First-principles data

Compound, Space group, Case, Theory, Remark, Result, observed
gamma-Si3N4, Fd-3m, -, PET-OMat-S (machine-learned potential), -, formation energy -1.0 eV per atom, "formation enthalpy = -776 kJ/mol (powder, oxide melt drop solution calorimetry)"
perovskite AlTi3N, -, +2% strain applied along the [110] axis, SevenNet-l3i5 (machine-learned potential), -, volume 14 Å³ per atom, -
trigonal AlSc2N3, #164, +0.8% strain applied along the [0001] axis, CHGNet 0.3.0+D3(BJ) (machine-learned potential), -, lowest optical phonon at the zone centre (negative if imaginary) 103.8 cm⁻¹, -
tetragonal V2NdPbO5, #123, -, GGA-PBEsol, "doubtful: the cells may be in different spin or electronic states, so their differences needn't come from the stated change", net magnetic moment 0.5 μB per atom, -
MgSnO2, -, "sheet, biaxial strain ε∥ = -1%", HSE06@PBE, -, calculated band gap 3.0 eV, -
rhombohedral TiSi3O8, #160, -, MACE-MPA-0+D3(BJ) (machine-learned potential), -, volume 19 Å³ per atom, -
Cd3F2Br4, I4/mmm, +1.6% biaxial strain in the (001) plane, GGA-PBEsol, -, "energy relative to the unstrained cell 2.942 meV/atom; mean in-plane stress, positive in tension 0.954 GPa", -
cubic Fe4ScLa, #216, -, PW91, -, density of states within about 0.2 eV of the Fermi level 0.973 states/eV per atom; spin polarisation near the Fermi level -40.97 %; largest spin moment on one atom 2.089 μB, -
orthorhombic Co2MnB2O6, #58, -, PBE+U, -, lattice constant a 4.619 Å; lattice constant b 5.642 Å; lattice constant c 8.470 Å, -
cubic ReWV2, #225, -, PET-OMat-S (machine-learned potential), -, volume 14 Å³ per atom, -
cubic GaTlMg2, #216, -, r²SCAN, doubtful, mean Fermi velocity 9.863 10⁵ m/s, -
rock-salt NaBr, -, -, GGA-PBE, -, hole mass (harmonic mean over directions) 0.992 m_e, -
Pb3SnO4, Pm, -2% biaxial strain in the (001) plane, rev-vdW-DF2, -, longest distance from O to its first shell of neighbours 2.446 Å; strain normal to the (001) plane 1.065 %, -
TiCoCu2, P4mm, +0.5% biaxial strain in the (001) plane, r²SCAN, doubtful: it includes the strain energy of another functional's geometry, energy relative to the unstrained cell -0.719 meV/atom, -
orthorhombic Bi4Au, #68, -, GGA-PBE, doubtful, density of states within about 0.2 eV of the Fermi level 0.375 states/eV per atom, -
rhombohedral CoRu3Mo3, #160, under biaxial strain of +1.5% in the (0001) plane, GGA-PBEsol, -, volume 14 Å³ per atom, -
Rb2LiMnF6, Fm-3m, on the lattice of K2LiMnF6, GGA-PBEsol, -, mean distance to the nearest neighbour 2.121 Å; mean distance from the Rb site to its 12 nearest neighbours 2.818 Å, -
hexagonal MoNbSe4, #187, -, PBE+D3(BJ), -, density 6.849 g/cm³; mean distance to the nearest neighbour 2.561 Å; lattice constant a 3.349 Å; lattice constant c 12.60 Å; mean distance from the Nb site to its 6 nearest neighbours 2.580 Å, -
triclinic MnRbO2, #1, -, PBE+U, -, largest spin moment on one atom 3.830 μB, -
rhombohedral ordered In0.2Ga0.8Bi, #160, -, r²SCAN, doubtful: it includes the strain energy of another functional's geometry, formation energy 0.0 eV per atom, -
kesterite ZnAg2SiSe4, -, +1% strain applied along the [100] axis, MACE-MPA-0 (machine-learned potential), -, volume 25 Å³ per atom, -
monoclinic ordered Zr0.25Ti0.75O2, #12, under 6 GPa, GGA-PBE, -, hole mass (harmonic mean over directions) 2.340 m_e, -
trigonal Cd2MgPAs, #156, -, TPSS, -, formation energy -0.2 eV per atom, -
rhombohedral Co3Y, #166, "-2.4% biaxial strain in (0001), no Poisson relaxation", GGA-PBEsol, -, mean distance to the nearest neighbour 2.477 Å; shortest distance from Y to its first shell of neighbours 2.754 Å; longest distance from Y to its first shell of neighbours 3.351 Å, -
zinc-blende MgO, -, -, AM05, -, volume 12 Å³ per atom, MgO (Fm-3m): volume = 9.34 Å³/atom (diffraction)
B20 CoSi, P213, -, r²SCAN, -, volume 11 Å³ per atom, -
tetragonal ZnBaAsF, #129, -2.4% strain applied along the [100] axis, r²SCAN, -, volume 21 Å³ per atom, -
rhombohedral V2Ti2WC5, #160, -, GGA-PBE, -, density of states within about 0.2 eV of the Fermi level 0.342 states/eV per atom, -
AgAlSeS, I212121, -1% biaxial strain in the (001) plane, GGA-PBEsol, -, longest distance from Al to its first shell of neighbours 2.389 Å; strain normal to the (001) plane 1.462 %, -
monoclinic Zn2MgTe3, #8, +1% strain applied along the [100] axis, PBEsol0, -, calculated band gap 2.7 eV, -
hexagonal GaBiO3, #194, -, SevenNet-l3i5 (machine-learned potential), -, shear modulus (Hill average) 44.76 GPa; Young's modulus (Hill average) 122.0 GPa; elastic constant C11 183.8 GPa; elastic constant C12 122.1 GPa; elastic constant C13 133.9 GPa; elastic constant C33 194.2 GPa, -
orthorhombic ordered Ta0.5Nb0.5Al3, #65, under biaxial strain of -1.5% in the (010) plane, GGA-PBEsol, without LO-TO splitting, highest zone-center phonon frequency 421 cm⁻¹, -